We ran MACE-MPA-0 (machine-learned potential) on Ni2Ag3Cu2 (space group C2/m, No. 12) and found that its lowest zone-centre optic mode frequency (negative when imaginary) is 95.95 cm⁻¹. When NpPt (space group Cmcm, No. 63) (biaxially strained by +3% in the (001) plane) is calculated with optB88-vdW+SOC, the net magnetic moment μ is 1.71 μB/atom. We ran PBEsol+SOC on FeCo2Cd (space group P4/mmm, No. 123) and found that its net magnetic moment μ is 1.42 μB/atom. We ran PET-OMat-S (machine-learned potential) on CaPb3 (space group Pm-3m, No. 221) (biaxially strained by -2% in the (001) plane) and found that its average volume per atom is 30.3 A^3/atom. Experimentally, unstrained CaPb3 (Pm-3m) has a volume of 29.25 Å³/atom (diffraction). When NbSn2Te3SSe2 (space group Cm) is calculated with HSE06+D3(BJ), the theoretical Eg is 0.00 eV. We ran DFT-PBEsol on Ti4MoSe8 (space group C2/m) and found that its mean bond length between the Mo site and its 6 nearest neighbours is 2.533 Å. We ran DFT (LDA) on a 2D sheet of thallium fluoride (TlF) and found that its electron affinity is 2.44 eV. When Cu2HgSiO4 (space group Pmn2_1, No. 31) (under uniaxial strain of -1.5% in the [010] direction) is calculated with MS2, the theoretical Eg is 0.00 eV. When IrCu4Al2 (space group R-3m, No. 166) is calculated with SevenNet-0 (machine-learned potential), the Hill shear modulus is 30.93 GPa, the VRH-averaged elastic modulus E is 84.22 GPa, the elastic modulus C11 is 139.2 GPa, the elastic modulus C12 is 79.23 GPa, the elastic modulus C13 is 68.74 GPa and the elastic modulus C33 is 211.7 GPa. We ran DFT (LDA) on In8Se3 (space group R-3m, No. 166) and found that its mean density of states in a window of roughly ±0.4 eV centred on EF is 0.403 states/eV per atom. When Fe5Al3 (space group Im-3m, No. 229) is calculated with DFT-PBEsol, the cell length a is 5.632 Å, the density is 6.696 g/cm³, the mean nearest-neighbor separation is 2.439 Å, the shortest Al–neighbor distance in the first coordination shell is 2.439 Å and the maximum first-shell bond length around aluminum is 2.439 Å. We ran GW (G₀W₀@r²SCAN) on a sheet of MgCl2 (+0.5% biaxial strain in its plane) (remark: doubtful) and found that its theoretical Eg is 10.04 eV.